Simulation summary

PBEsol gives Nb₂CN (space group P4/mmm) (remark: doubtful) an elastic tensor component C13 of 141.5 GPa.

PET-OMAD-S (machine-learned potential) gives AlB2-type VB2 (space group P6/mmm) (at 10 GPa) an isotropic shear modulus μ (Hill approximation) of 248.0 GPa, an E_Hill of 579.1 GPa, an elastic tensor component C11 of 672.0 GPa, an elastic tensor component C12 of 129.3 GPa, an elastic tensor component C13 of 139.9 GPa and an elastic tensor component C33 of 478.4 GPa. When VB2 (P6/mmm) at ambient pressure is measured, the Young's modulus is 510 GPa.

r²SCAN predicts that AlCu (space group P-6m2) has a ΔH_f of -0.14 eV per atom. When AlCu (C2/m) is measured, the formation enthalpy is -9.8 kcal/mol (298 K).

r²SCAN predicts that hcp Ru (pressurized to 6 GPa) has a mean atomic volume of 13.3 Å³/atom. Experimentally, Ru (P63/mmc) at ambient pressure has a volume of 13.55 Å³/atom (diffraction).